Calculated properties

| Crystal | Symmetry | Case | Functional | Calculated direct gap Eg,dir [eV] | measured |
|---|---|---|---|---|---|
| 3C-gallium(III) phosphide | - | (001)-plane biaxial strain: +1% | GGA-PBE | 1.718 | unstrained GaP (F-43m): smallest direct gap = 2.9 eV |
| AgGaS2 | I-42d | on the lattice of AgInS2 | GGA-PBE | 0.527 | unstrained AgGaS2 (I-42d): band gap = 2.67 eV |
| zinc-blende aluminium phosphide | F-43m, cubic | - | GW (G0W0 from PBE) | 4.198 | smallest direct gap = 3.63 eV (zincblende, 4 K, optical) |
| perovskite potassium magnesium trifluoride | Pm-3m, cubic | - | GW (G0W0 from PBEsol) | 11.72 | - |
| 2H-silicon carbide | P6_3mc, hexagonal | pressurized to 20 GPa | PBE0 | 6.043 | SiC (3C, F-43m) at ambient pressure: smallest direct gap = 6.0 eV (298 K) |
| carbon dioxide-V | - | - | DFT-LDA | 8.009 | - |
| antifluorite Li2S | Fm-3m | at 20 GPa | HSE06@PBE | 6.328 | - |
| cubic cadmium telluride | - | under uniaxial strain of -3% in the [111] direction | GGA-PBEsol | 0.560 | unstrained CdTe (cubic, F-43m): band gap = 1.44 eV (direct) |
| TlI | Cmcm | - | HSE06@PBE | 2.650 | band gap = 2.8 eV |
| rock-salt MgS | Fm-3m | +3% uniaxial strain along [001] | GW (G0W0 from PBE) | 4.983 | - |
| zinc-blende InP | F-43m | +3% uniaxial strain along [001], other dimensions held | GW (G0W0 from LDA) | 1.029 | unstrained InP (sphalerite, F-43m): band gap = 1.35 eV (at Γ) |
| YPS4 (yttrium thiophosphate) | I-4, tetragonal | keeping the InPS4 lattice | RPBE | 2.516 | - |
| GaAlN2 (gallium aluminum nitride) | P3m1, trigonal | (0001)-plane biaxial strain: +3% | GGA-PBEsol | 2.421 | - |
| MgGeN2 (magnesium germanium nitride) | R3m, rhombohedral | (0001)-plane biaxial strain: -1.2% | r²SCAN | 0.693 | MgGeN2 (Pna21): band gap = 4.28 eV (film, optical transmittance) |
| GeSi3 | P3m1 | -1% biaxial strain in the (0001) plane | HSE06@PBE | 1.488 | - |
| AlBaSiH | P3m1, trigonal | under uniaxial strain of -0.8% in the [0001] direction | DFT-LDA | 1.153 | - |
| strontiofluorite (strontium fluoride) | - | (001)-plane biaxial strain: -2.4% | r²SCAN | 7.803 | - |
| ScAlN2 (scandium aluminum nitride) | P-4m2, tetragonal | -2.4% (001) biaxial strain, out-of-plane dimension fixed | PBE0 | 5.056 | - |
| T2-MgAl2C2 | P-3m1 | - | GW (G0W0 from LDA) | 3.834 | - |
| MgHgS2 (magnesium mercury sulfide) | P-4m2, tetragonal | (001)-plane biaxial strain: +2% | HSE06@PBE | 2.116 | - |
| antifluorite potassium telluride | - | - | PW91 | 2.244 | - |
| ScAgSe2 (scandium silver selenide) | P-3m1, trigonal | (0001)-plane biaxial strain: +0.75% | B3LYP | 2.253 | - |
| CdF2 (cadmium(II) fluoride) | P4_2/mnm, tetragonal | - | WC | 2.808 | CdF2 (Fm-3m): smallest direct gap = 8.4 eV |
| galena (PbS) | Fm-3m | - | HSE | 0.924 | smallest direct gap = 0.41 eV (rocksalt, 300 K) |
| AlBAs2 | P-4m2, tetragonal | - | GGA-PBEsol | 0.582 | - |
| ScInAlN3 | P3m1 | on the lattice of ScInGaN3 | GGA-PBE | 2.053 | - |
| zinc-blende beryllia | - | - | GGA-PBE | 7.664 | BeO (P63mc): band gap = 10.4 eV |
| hexagonal cadmium(II) sulfide | - | - | r2SCANh | 2.291 | band gap = 2.42 eV |
| Li2O (lithia) | Fm-3m, cubic | - | GGA-PBE | 5.469 | - |
| rock-salt NaCl | - | pressurized to 6 GPa | GW (G0W0 from PBE) | 8.756 | NaCl (Fm-3m) at ambient pressure: band gap = 8.8 eV (single crystal, approximate, from Wannier-Mott exciton series limit) |
| antifluorite lithium selenide | - | - | HSE06@PBE | 4.439 | - |
| B2NAs | P-4m2, tetragonal | (100)-plane biaxial strain: +1% | HSE | 0.732 | - |